1. BaMgZnBi2 [Cmc21, #36]: MACE-MPA-0 (machine-learned potential) (remark: without LO-TO splitting) highest optical phonon frequency at Γ 188 cm-1
2. CaMgPb2P4 [I-4]: PET-MAD-S 1.6+D3(BJ) (machine-learned potential) (remark: without LO-TO splitting) highest optical phonon frequency at Γ 327 cm-1
3. C7H10N2O2 [P-1, #2], under an applied pressure of 4 GPa: rVV10 (remark: doubtful: the cell isn't fully relaxed; without LO-TO splitting) highest optical phonon frequency at Γ 3165 cm-1
4. Au5Ge [R32, #155]: GGA-PBEsol (remark: without LO-TO splitting) highest optical phonon frequency at Γ 148 cm-1
5. C8H6F3NO [P-1, #2], under an applied pressure of 4.5 GPa: PET-OMat-S+D3(BJ) (machine-learned potential) (remark: without LO-TO splitting) highest optical phonon frequency at Γ 3329 cm-1
6. ReNb2WSe8 [P-6m2, #187]: GFN1-xTB (tight binding) (remark: without LO-TO splitting) highest optical phonon frequency at Γ 296 cm-1
7. FeCoSn [P3m1, #156]: PET-OMat-S (machine-learned potential) (remark: without LO-TO splitting) highest optical phonon frequency at Γ 246 cm-1
8. Pd2Ge3Si [Aem2, #39]: PET-OMat-S (machine-learned potential) (remark: without LO-TO splitting) highest optical phonon frequency at Γ 295 cm-1
9. Mn2NiZnC [P4/mmm, #123]: PET-OMat-S (machine-learned potential) (remark: without LO-TO splitting) highest optical phonon frequency at Γ 675 cm-1
10. Nb2CrMo [P4/mmm]: GGA-PBEsol (remark: without LO-TO splitting) highest optical phonon frequency at Γ 275 cm-1
11. Pd3InSn2Sb6 [R-3]: MACE-MPA-0 (machine-learned potential) (remark: without LO-TO splitting) highest optical phonon frequency at Γ 179 cm-1
12. Cd6S2SeTe3 [Cm]: Stillinger-Weber (force field) (remark: without LO-TO splitting) highest optical phonon frequency at Γ 350 cm-1
13. Ni5Al4Ge [P4/mmm, #123]: GGA-PBEsol (remark: without LO-TO splitting) highest optical phonon frequency at Γ 375 cm-1
14. ZnAlSbSe [R3m, #160]: PET-OMat-S (machine-learned potential) (remark: without LO-TO splitting) highest optical phonon frequency at Γ 338 cm-1
15. In5As2Sb3 [Imm2, #44]: PET-OMAD-S (machine-learned potential) (remark: without LO-TO splitting) highest optical phonon frequency at Γ 210 cm-1
16. FeRuPtAu5 [Pmm2, #25]: SevenNet-0 (machine-learned potential) (remark: doubtful: it relaxed to a cell whose proportions differ from the given one's by over 8%; without LO-TO splitting) highest optical phonon frequency at Γ 190 cm-1
17. HfTiPd2Ge4 [P4mm, #99]: GGA-PBEsol (remark: without LO-TO splitting) highest optical phonon frequency at Γ 244 cm-1
18. TiRuRhTl [F-43m]: DFT-LDA (remark: without LO-TO splitting) highest optical phonon frequency at Γ 197 cm-1
19. Mg3CdN2O [P4/mmm, #123]: HSE (remark: without LO-TO splitting) highest optical phonon frequency at Γ 667 cm-1
20. AuGa2 [Fm-3m]: PET-OMAD-S (machine-learned potential) (remark: without LO-TO splitting) highest optical phonon frequency at Γ 146 cm-1
21. carbon dioxide [P42/mnm, #136], under an applied pressure of 6 GPa: r2SCAN+rVV10 (remark: without LO-TO splitting) highest optical phonon frequency at Γ 2379 cm-1; vs measured: CO2 (alpha-CO2 (cubic), Pa-3): highest zone-centre phonon = 2344 cm⁻¹ (film, 65 K, infrared transmission spectroscopy)
22. LaNi4Ag [F-43m]: GGA-PBEsol (remark: without LO-TO splitting) highest optical phonon frequency at Γ 279 cm-1
23. MnAu8Cu2 [C2/m, #12]: PET-OMat-S (machine-learned potential) (remark: without LO-TO splitting) highest optical phonon frequency at Γ 174 cm-1
24. Ir3Rh5 [P4/mmm, #123]: SevenNet-l3i5 (machine-learned potential) (remark: without LO-TO splitting) highest optical phonon frequency at Γ 190 cm-1